First-principles data

Zn₂MgTe₃ (No. 9), temperature: 300, mass of: Mg, mass: 65.4 by Boltzmann equation in the hybrid HSE06, with Mg's mass set to 65.4 -> direction-averaged lattice thermal conductivity κ_lat at 300 K from the HSE06 phonon BTE with one element's atomic mass altered 10.83 W m⁻¹ K⁻¹, maximum directional κ_lat at T = 300 K from the phonon BTE with HSE06 force constants and an artificial mass for one element 11.49 W m⁻¹ K⁻¹, lattice thermal conductivity along the least conductive direction at 300 K (BTE, HSE06, atomic mass of one element changed) 10.41 W m⁻¹ K⁻¹, lattice thermal conductivity anisotropy ratio κ_max/κ_min at 300 K (BTE, HSE06, one element's mass changed) 1.10, average κ_L without isotope scattering at 300 K (HSE06 BTE, one element's mass modified) 11.09 W m⁻¹ K⁻¹, mean relative phonon linewidth at 300 K (BTE, HSE06, one element's mass changed) 1.05 %
Mn7Co (Im-3m) by r2SCAN meta-GGA -> formation enthalpy -0.02 eV/atom
LuLiTeS (No. 156) by r2SCAN meta-GGA -> modulus of elasticity in shear 19 GPa, elastic modulus (E) 49 GPa
Ag₃Mg₂Ba (No. 63) by r2SCAN meta-GGA -> r2SCAN square-wire resistivity ρ (w = 8 nm, T = 300 K, any SOC correction included) 44.8 μΩ·cm, Drude relaxation time at 300 K (r2SCAN, with any spin-orbit correction) 10.5 fs, phonon contribution to the resistivity at 77 K from Ziman's formula with the r2SCAN functional and any spin-orbit coupling (SOC) correction 6.88 μΩ·cm, ħω_p (r2SCAN, incl. any SOC correction) 3.82 eV, d ln ρ_e-ph/dT at T = 300 K (r2SCAN, SOC-corrected where applicable) 0.345 % per K, ρ_max/ρ_min over crystal directions 1.74
actinium nitride (No. 186) by AMSET without the carriers' screening of phonons (r2SCAN's bands fitted to HSE06's, with spin-orbit coupling) -> μ_p at 600 K from AMSET 7 cm2/V·s, maximum p-type power factor at 600 K from AMSET 7.3 μW/(cm K²), S (AMSET, p = 10¹⁹ cm⁻³, T = 600 K) 439 μV/K, p-type zT_max at 600 K for an assumed κ_lat 0.34, μ_h (AMSET, 600 K, second-best axis) 6 cm2/V·s, inverse hole lifetime due to polar phonons in the impurity-free crystal at 600 K 187.1 per ps
Al₂Zn₃Se₆ (No. 5), bands: hse06, direction: fastest, kelvin: 300, field: 100, length: 50 by ensemble Monte Carlo (on r2SCAN's valleys corrected by HSE06) -> average electron velocity over the first 50 nm at 100 kV/cm 2.65 10⁷ cm/s, electron mobility parallel to the electric field (Monte Carlo) 600 cm2/V·s
TlHo (No. 221), (110) face by r2SCAN meta-GGA -> surface energy 0.84 J/m2
PtCs₂C₂ (No. 164) by r2SCAN meta-GGA -> mean sound velocity (Debye average) 1.37 km/s, maximum sound velocity over all directions 7.17 km/s, slowest speed of sound in any crystal direction 0.79 km/s, Z_ac (polycrystalline) 17.9 MRayl, Cahill–Watson–Pohl κ_L,min at T = 300 K 0.38 W m⁻¹ K⁻¹
chalcopyrite copper aluminum ditelluride by HSEsol (remark: without LO-TO splitting) -> top zone-centre optical mode 330 cm^-1
BaZnO2 (P3121) by PBEsol, with the gap widened to HSE06's -> optical dielectric constant ε_∞ with the gap opened to match HSE06 3.7, static dielectric constant ε_0 with a scissor correction to the HSE06 gap 15.6
CuAu-type In₀.₅Ga₀.₅As, temperature: 300 by HSE06 hybrid DFT -> lattice thermal conductivity along the most conductive direction at 300 K from the Boltzmann transport equation with HSE06 23.00 W m⁻¹ K⁻¹, isotopically pure mean κ_L at 300 K (HSE06, BTE) 22.02 W m⁻¹ K⁻¹, fraction of the scattering of heat-carrying phonons arising from four-phonon (4ph) processes in an HSE06 Boltzmann transport calculation at 300 K 11.1 %, thermal-conductivity-weighted median phonon mean free path at 300 K from HSE06 BTE calculations 230.0 nm, κ_L along a at 300 K (HSE06, BTE) 23.00 W m⁻¹ K⁻¹, lattice contribution to the thermal conductivity along b at 300 K (Boltzmann transport, HSE06 hybrid functional) 23.00 W m⁻¹ K⁻¹ [measured: In0.5Ga0.5As (alloy, F-43m): thermal conductivity 0.05 W/(cm K) (polycrystal, lattice part, minimum of the alloy series)]
AuNiHf (No. 107) by r2SCAN meta-GGA -> volume per atom 16.1 Å^3/atom
Rh₃Te₄ (No. 12) by r2SCAN+rVV10 -> bulk elastic modulus 98 GPa
lead metaniobate (No. 15) by r2SCAN+rVV10 -> ρ 6.94 g/cm^3, signed distance to the hull of all other phases (positive above) -25 meV/atom, E_coh per atom 6.40 eV/atom [measured: PbNb2O6 (phase not stated): density 6.6 g/cm³ (298 K)]
ZrNi3Ga2 (P63/mmc) by r2SCAN meta-GGA (remark: the magnetic order is undecided) -> magnetic moment per atom 0.00 μB per atom
Bi₃Sn₃Zr₁₀ (No. 189) by r2SCAN, from the optical spectrum -> Drude plasma frequency 2.35 eV
Fe₃B₂ (No. 65) by r2SCAN meta-GGA -> magnetic moment per atom 1.44 μB per atom
YSb₃Te₆ (No. 11) by r2SCAN+D4 -> magnetic moment per atom 0.00 μB per atom
HgC₂N₂ (No. 122), (101) face by r2SCAN+rVV10 -> surface energy 0.24 J/m2
ordered Sc₀.₅Al₀.₅N (No. 33) by Boltzmann equation in r2SCAN -> coherence fraction κ_C/(κ_P + κ_C) at 300 K from r2SCAN BTE calculations 0.75 %, κ_ph anisotropy (most conductive over least conductive direction) at T = 300 K in r2SCAN 1.19, r2SCAN phonon thermal conductivity κ_ph in the direction of poorest heat conduction at 300 K 36.27 W m⁻¹ K⁻¹, r2SCAN average phonon linewidth-to-frequency ratio at 300 K 0.5 %, BTE-calculated mean phonon thermal conductivity κ_ph at 300 K using the r²SCAN functional 38.87 W m⁻¹ K⁻¹
Al₃Sc₅ (No. 12) by r2SCAN, with independent particles -> k_film(248 nm) 1.46, optical constant n of the film at a wavelength of 248 nm 2.13
orthorhombic barium indate by HSE06 hybrid DFT -> computed VBM–CBM gap 2.29 eV [measured: optical gap 2.94 eV (at an unstated temperature, by diffuse reflectance spectroscopy, on a polycrystal)]
BeMo₂ (No. 140), (321) face by r2SCAN meta-GGA -> surface energy 3.32 J/m2
gamma-MoC (P-6m2) by r2SCAN meta-GGA -> magnetic moment per atom 0.00 μB per atom
NdCu4Ag (F-43m) by r2SCAN meta-GGA (remark: 4f levels left out) -> computed VBM–CBM gap 0.00 eV
CrKCs₂Cl₆ (No. 225) by HSE06 hybrid DFT (remark: the magnetic order is undecided) -> magnetic moment per atom 0.00 μB per atom
PtSr₂N₂ (No. 139), (110) face by r2SCAN meta-GGA -> surface energy 0.62 J/m2
YOsB2 (Pnma), (101) surface by r2SCAN meta-GGA -> surface energy 1.91 J/m2
Co₃Y₂ (No. 64), ISPIN = 1 by r2SCAN+rVV10 -> ρ 7.04 g/cm^3, E_coh per atom 4.66 eV/atom, total density of states (TDOS) at E_F 1.263 per eV per atom
Ag₃PSe₄ (No. 121) by r2SCAN+rVV10 -> ρ 5.64 g/cm^3, signed distance to the hull of all other phases (positive above) 41 meV/atom, E_coh per atom 3.09 eV/atom
Li3PS4 (I-42m) by Boltzmann equation in r2SCAN -> coherence fraction κ_C/(κ_P + κ_C) at 300 K from r2SCAN BTE calculations 3.59 %, anisotropy factor κ_lat(max)/κ_lat(min) at T = 300 K from the BTE with the r2SCAN meta-GGA 1.09, lattice thermal conductivity along the least conductive direction at 300 K (BTE, r2SCAN) 5.50 W m⁻¹ K⁻¹, r2SCAN Boltzmann-equation mean phonon linewidth relative to frequency at 300 K 2.00 %, lattice thermal conductivity (κ_xx + κ_yy + κ_zz)/3 at 300 K in r2SCAN 5.8 W m⁻¹ K⁻¹
MoW₂Ti₃B₄ (No. 38), spin-orbit: if heavy by the Boltzmann equation for a metal (r2SCAN, scaled by Ziman's formula, with PBEsol's spin-orbit correction) -> phonon contribution to the resistivity at 77 K from Ziman's formula with the r2SCAN functional and any spin-orbit coupling (SOC) correction 0.80 μΩ·cm